Calculated properties

* N5Nb2Ti2V in P3m1: MS-PBEl density of states within about 0.2 eV of the Fermi level 0.517 states/eV per atom
* AuCa2Sb in P4/mmm: r2SCAN resistivity times mean free path, ρλ (in the basal plane) 67.25 10⁻¹⁶ Ω m², resistivity times mean free path, ρλ (along c) 10.56 10⁻¹⁶ Ω m²
* spinel N4Si3, +1% isotropic strain within the (111) plane: non-SCC DFTB (tight binding) volume 9.4 Å³/atom; vs measured: unstrained N4Si3 (P63/m): volume = 10.39 Å³/atom (200 K, diffraction)
* InNSr in P4/nmm: HSE12s volume 20.7 Å³/atom